At the MACE-MPA-0+D3(BJ) (machine-learned potential) level, zincblende BN (+1.2% [110] uniaxial strain) shows a lowest optical phonon at the zone centre (negative if imaginary) of 960.6 cm⁻¹. According to MACE-MPA-0 (machine-learned potential), triclinic Ta3WC4 [P-1] (C2/m site ordering, fraction of unlike pairs = 42%) has an energy relative to the C2/m order with 46% unlike pairs of 2.230 meV/atom. According to DFT (LDA), tetragonal ordered Sn0.25Si0.75 [P-4m2] (-3% isotropic strain within the (001) plane) has a volume of 22 Å³/atom. In experiments on unstrained RbAu (Pm-3m), the volume is 34.41 Å³/atom (293 K, diffraction). At the PET-OMat-S (machine-learned potential) level, cubic RbAu [Pm-3m] (+1.5% isotropic strain within the (001) plane) shows a volume of 38 Å³/atom. At the PET-OMAD-S+D3(BJ) (machine-learned potential) level, orthorhombic Cs2Ni3P2I2 [Fmm2] (under an applied pressure of 1 GPa) (remark: doubtful: it relaxed to a cell whose proportions differ from the given one's by over 8%) shows a volume of 24 Å³/atom. At the DFT-PBEsol level, orthorhombic PdNiSi2 [Pmn21] shows a longest distance from Pd to its first shell of neighbours of 2.802 Å. At the DFT-PBEsol level, cubic Ta3Hg [Pm-3m] shows a volume of 18 Å³/atom. At the MACE-MPA-0 (machine-learned potential) level, rhombohedral ordered In0.5Ga0.5AlO3 [R3] (+1.2% isotropic strain within the (0001) plane) shows an energy relative to the unstrained cell of 3.900 meV/atom and a mean in-plane stress, positive in tension of 5.032 GPa. According to DFT-HSE06, orthorhombic CrVO4 [Cmmm] (initialized in the P2/m phase) has a magnetic moment of 0.5 μB/atom. At the mBJ level, Zn3InScO6 [R3m] shows a hole mass (harmonic mean over directions) of 1.576 m_e. According to PET-OMat-S (machine-learned potential), trigonal Cs2BaHfS4 [P-3m1] has a lowest optical phonon at the zone centre (negative if imaginary) of 21.90 cm⁻¹. At the GFN1-xTB (tight binding) level, tetragonal ordered InP0.5As0.25Sb0.25 [P-4m2] (-1.5% isotropic strain within the (001) plane) shows a volume of 28 Å³/atom. At the DFT-PBEsol level, tetragonal MnFe3Ni12 [P4/mmm] (+0.8% isotropic strain within the (001) plane) shows a density of states within about 0.4 eV of the Fermi level of 0.843 states/eV per atom, a spin polarisation near the Fermi level of -39.04 %, a largest spin moment on one atom of 3.156 μB, an energy relative to the unstrained cell of 1.193 meV/atom and a mean in-plane stress, positive in tension of 2.227 GPa. According to DFT-PBEsol, monoclinic ordered Ge0.25Si0.75 [Pm] has a volume of 21 Å³/atom. As measured, unstrained BiI3 (P-3) has a = 7.498, c = 20.676 Å (diffraction). As measured, unstrained BiI3 (R-3) has a density of 5.778 g/cm³ (293 K). According to PBE+D3(BJ), trigonal BiI3 [P-3] (+1.2% isotropic strain within the (0001) plane) has a lattice constant a of 7.599 Å, a lattice constant c of 22.14 Å, a density of 5.307 g/cm³, a mean distance to the nearest neighbour of 3.093 Å, a shortest distance from Bi to its first shell of neighbours of 3.092 Å and a longest distance from Bi to its first shell of neighbours of 3.107 Å. At the r²SCAN+D3(BJ) level, trigonal HfPtS2Se2 [P3m1] (+2% axial strain along [1-100] at fixed cross-section) shows a mean distance to the nearest neighbour of 2.512 Å, a shortest distance from S to its first shell of neighbours of 2.429 Å and a longest distance from S to its first shell of neighbours of 2.549 Å.